formula	symmetry	method	remark	magnetic moment per atom [μB per atom]	measured
perovskite TiYO3	Pnma, orthorhombic	PBE+D3	-	0.20	saturation moment per atom = 0.16 μB (orthorhombic GdFeO3-type perovskite, single crystal, magnetometry)
Heusler MnRh2Ge	-	SCAN	-	1.25	saturation moment per atom = 1.16 μB (L2_1 Heusler)
Rh3Ce	Pm-3m, cubic	BEEF-vdW	-	0.00	-
A15 trichromium silicide	-	DFT (r2SCAN)	in its own antiferromagnetic order	0.00	-
cubic Laves phase Fe2Lu	-	r2SCAN+D3	-	1.23	saturation moment per atom = 0.95 μB (lower end of the range 2.85-3.00 quoted from two earlier measurements)
TiFe	Pm-3m	RPBE	-	0.00	-
RbOs2O6	Fd-3m	DFT (r2SCAN)	in its own antiferromagnetic order	0.00	-
Ga3Ce3Ge2O10S3	P-62c, hexagonal	vdW-DF2	-	0.14	-